{"formula": "indium nitride (InN)", "sg": "F-43m", "xc": "GFN1-xTB (tight binding)", "mean atomic volume [Å^3/atom]": 17, "observed": "InN (P63mc): volume 15.39 Å³/atom (diffraction)"}
{"formula": "WTa₂N₃", "sg": "P-6", "case": "-1.5% uniaxial deformation along [0001]", "xc": "PET-OMAD-S (machine-learned potential)", "mean atomic volume [Å^3/atom]": 11}
{"formula": "potassium tellurite (K₂TeO₃)", "sg": "P-3", "xc": "PET-OMat-S+D3(BJ) (machine-learned potential)", "mean atomic volume [Å^3/atom]": 20, "observed": "volume 20.11 Å³/atom (diffraction)"}
{"formula": "HfSnGe2O8", "sg": "I-4", "case": "-1.6% uniaxial strain along [001]", "xc": "PBEsol", "mean atomic volume [Å^3/atom]": 10}
{"formula": "Zn₄S₂SeTe", "sg": "P3m1", "case": "ordered, space group P3m1, 20% unlike pairs", "xc": "Stillinger-Weber (force field)", "mean atomic volume [Å^3/atom]": 23}
{"formula": "Zn₂SSe", "sg": "P3m1", "xc": "LDA", "mean atomic volume [Å^3/atom]": 21}
{"formula": "Ga₈TeSe₇", "sg": "P3m1", "xc": "PET-OMat-S+D3(BJ) (machine-learned potential)", "mean atomic volume [Å^3/atom]": 25}
{"formula": "CrF3", "sg": "R-3c", "xc": "PBE", "mean atomic volume [Å^3/atom]": 12}
{"formula": "In₂Ag", "sg": "R3m", "case": "at 0.5 gigapascals", "xc": "PET-MAD-S 1.6 (machine-learned potential)", "mean atomic volume [Å^3/atom]": 22, "observed": "In2Ag (I4/mcm) at ambient pressure: volume 22.17 Å³/atom (diffraction)"}
{"formula": "Ge₈SSe₇", "sg": "Pm", "xc": "LDA", "mean atomic volume [Å^3/atom]": 21}
{"formula": "ScIn2AlO6", "sg": "P-6m2", "xc": "r2SCAN", "mean atomic volume [Å^3/atom]": 12}
{"formula": "zirconium tetrachloride (ZrCl₄)", "sg": "P2/c", "case": "biaxially strained by +2.4% in the (010) plane", "xc": "PBE+D3(BJ)", "mean atomic volume [Å^3/atom]": 28, "observed": "unstrained ZrCl4 (P2/c): volume 27.82 Å³/atom (diffraction)"}
{"formula": "tetragonal barium carbide", "sg": "I4/mmm", "xc": "PBE", "mean atomic volume [Å^3/atom]": 24}
{"formula": "In₂NP", "sg": "R3m", "xc": "PBE", "mean atomic volume [Å^3/atom]": 21}
{"formula": "fcc palladium", "case": "biaxially strained by -3% in the (001) plane", "xc": "LAK", "mean atomic volume [Å^3/atom]": 16, "observed": "unstrained Pd (Fm-3m): volume 14.75 Å³/atom (diffraction)"}
{"formula": "cobalt arsenide (CoAs)", "sg": "P6₃mc", "xc": "PBEsol", "mean atomic volume [Å^3/atom]": 14, "observed": "CoAs (Cmcm): volume 13.43 Å³/atom (diffraction)"}